First-principles data

As measured, Sb (R-3m) has a volume of 30.14 Å³/atom (diffraction). We ran PET-OMat-S (machine-learned potential) on gray antimony (Sb) and found that its average volume per atom is 32.0 Å³/atom.

When GeScSbS<sub>4</sub> (space group I-4m2) is calculated with PET-OMat-S (machine-learned potential), the average volume per atom is 22.3 Å³/atom.

When ordered Hf<sub>0.5</sub>Zr<sub>0.5</sub>O<sub>2</sub> (space group Pban) is calculated with SevenNet-0 (machine-learned potential), the average volume per atom is 11.5 Å³/atom.

When TiNbGa2 (space group Pmmm) is calculated with GGA-PBEsol, the average volume per atom is 15.5 Å³/atom.

When PbHg2STe2 (space group P3m1) is calculated with GGA-PBEsol, the average volume per atom is 34.2 Å³/atom.

We ran WC on CuAu-ordered In<sub>0.5</sub>Ga<sub>0.5</sub>Sb and found that its average volume per atom is 32.1 Å³/atom.

Experiment gives Cr3Si (Pm-3n) at ambient pressure a volume of 11.81 Å³/atom (diffraction). We ran SCAN on trichromium silicide (space group Pm-3n) (at 4 GPa) and found that its average volume per atom is 10.9 Å³/atom.

We ran PET-MAD-S 1.6 (machine-learned potential) on monoclinic HfWMo2N4 (space group No. 10) (at 4 GPa) and found that its average volume per atom is 10.3 Å³/atom.